[r²SCAN] HfSc4Pb2O12 in No. 2, neutral v_O center, O-rich: formation energy E_f = 1.97 eV
[r²SCAN] Al2Be7Pd9 in No. 65: volume = 11.9 Å³/atom
[r²SCAN] orthorhombic sodium tantalate in No. 62, (110) surface plane: ionisation energy = 5.58 eV
[r²SCAN] BiAsO3 in No. 14, (110) surface plane: ionisation energy = 5.31 eV
[r²SCAN] In5Hf6Sc13Sr4C8O4 in No. 139: incompressibility = 84 GPa
[r2SCAN+rVV10] Nb4XeF22 in No. 1: self-trapping energy EST of a hole = 1.46 eV, ε_STH − ε_VBM = 3.76 eV
[r²SCAN] Al7Zn16Ag7Tl2Te32 in No. 8: volume = 30.2 Å³/atom
[r2SCAN+rVV10] Ta2Ag3Cs6SbTe12 in No. 9, neutral v_Ag center, Ag-rich: formation energy E_f = 0.73 eV
[an optimally tuned hybrid (PBE-based)] SbI3Br2Cl6 in P-1: optimally tuned αSR = 41.1 %, second central moment of the Wannier function used in the tuning procedure = 2.11 Å²
[HSE06] Ti2O3 in Immm: theoretical Eg = 1.52 eV [observed: Ti2O3 (corundum, R-3c): band gap 0.2 eV (optical conductivity)]
[the study of doping limits (r2SCAN+rVV10, against HSE06's band edges)] Al2MgTe4 in No. 7: p-type dopability limit above the valence band edge = 0.66 eV, n-type dopability limit below the conduction-band minimum (CBM) = 0.75 eV, doping limit (lesser of n-type and p-type) = 0.66 eV
[r2SCAN+rVV10, against HSE06's band edges] Mg6PtHf5I36 in P321, Li on Mg's site: acceptor ionization energy = 0.74 eV, deepest defect transition level, from the nearer of the VBM and CBM = 0.74 eV
[r²SCAN] cubic Laves phase Zn2Zr, (211) surface plane: E_vac − EF = 3.97 eV
[r²SCAN] Ga16Co15U in No. 225 (remark: the magnetic order is undecided): net magnetization = 0.28 Bohr magnetons per atom
[r²SCAN] MgCuSiPN4 in No. 82, (110) surface plane: surface energy σ = 2.13 J/m2
[HSE06] BeCu2GeSe4 in No. 121: theoretical Eg = 0.83 eV